Simulation summary

At the PET-OMAD-S (machine-learned potential) level, AgCuSn in I4/mmm shows an incompressibility of 88 GPa.
According to r2SCAN, AgCrS2 in R3m has a mean atomic volume of 18.3 Å³/atom. Measurements on AgCrS2 (R3m) find a volume of 17.93 Å³/atom (4 K, diffraction).
At the PBE level, CrFeO3 in R3c (biaxial ε∥ = -1%, (0001) plane) shows a maximum atom-resolved spin moment of 3.601 Bohr magnetons, a ΔE vs. the undeformed cell of 2.279 meV per atom and an avg. in-plane stress (+ = tension) of -3.457 GPa.
According to PBE, In3BN4 in Pm (remark: without LO-TO splitting) has an ω_max(Γ) of 1004 cm-1.
According to PBEsol, In2GaAlP4 in Cm (-3% biaxial strain in the (001) plane, other dimensions held) has a lowest q = 0 optical phonon frequency ν_opt (minus sign if imaginary) of 46.38 cm-1, an average electronic part of the relative permittivity of 9.945 and a mean long-wavelength refractive index of 3.154.
At the RPBE level, Sn3SSeTe in I4mm shows a ΔHf of -0.38 eV per atom.
According to HSE06, YNbO4 in P-4m2 has a calculated minimum direct band gap of 3.466 eV. As measured, YNbO4 (C2/c) has an optical gap of 4.4 eV (at an unstated temperature, from Tauc plots of transmittance, on a single crystal).
At the PBE level, Ti3Mo in Fm-3m shows a density ρ of 6.012 g cm⁻³, a mean NN distance of 2.780 Å, an a of 6.420 Å and an average of the 8 shortest interatomic distances from the Ti site of 2.780 Å.
At the AM05 level, a sheet of FeCl2 shows a N(E) within ~0.2 eV of EF of 0.804 states/eV per atom, a spin polarization around the Fermi energy of -100 %, an in-plane ⟨Y2D⟩ of 40.20 N/m and a maximum atom-resolved spin moment of 3.549 Bohr magnetons.
According to PBEsol, CdCoTe2 in Cm has a calculated band gap of 0.00 eV.
According to PBE, Li2H2NCl in Pm has a mean first-shell distance ⟨R⟩ for the N site of 1.036 Å.
According to r2SCAN, La3Ni2B2N3 in I4/mmm (biaxial ε∥ = +1.2%, (001) plane) has an a of 3.802 Å, a cell length c of 19.69 Å, a density ρ of 6.976 g cm⁻³, a mean NN distance of 2.029 Å, a distance from lanthanum to the closest atom in its first coordination shell of 2.523 Å and a d_max from La to its first coordination shell of 2.689 Å. Measurements on unstrained La3Ni2B2N3 (I4/mmm) find a = 3.73, c = 20.67 Å (diffraction). Measurements on unstrained La3Ni2B2N3 (tetragonal, I4/mmm) find a density of 6.942 g/cm³ (calculated from X-ray cell).